PBE+D3(BJ) gives a two-dimensional (2D) nanosheet of SSeSn (remark: doubtful) an IP of 6.21 eV.
PBE predicts that the (11-20) face of trigonal SSeZn2 [No. 156] (3.9 Å film) has an IP of 6.16 eV.
HSE06@PBE gives the (0001) face of hexagonal Na3Sb [No. 194] (19.1 Å film) an IP of 3.13 eV. In the lab, Na3Sb (P63/mmc) shows an ionisation energy of 3.1 eV (film, effective photoemission threshold of photocathode).
LDA predicts that the (001) surface of CaMgO4 [P21/c] (7.7 Å film) has an IP of 4.89 eV.
PBEsol predicts that the (010) face of monoclinic BaSSe [No. 9] (4.8 Å film) has an IP of 5.28 eV.
HSE06@PBE predicts that a two-dimensional (2D) nanosheet of rhombohedral S2W (1 layer) (remark: doubtful: the step to a band edge, which was taken from another method's bands, may not hold here) has an IP of 5.95 eV. As measured, S2W (R3m) has an ionisation energy of 5.74 eV (film, 1 layer).
PW91 gives the (11-20) face of trigonal Ga2NP [No. 156] (3.6 Å film) an IP of 5.39 eV.
PBEsol gives the (110) surface of thortveitite (Sc2Si2O7) [C2/m] (10.3 Å film) an IP of 7.11 eV.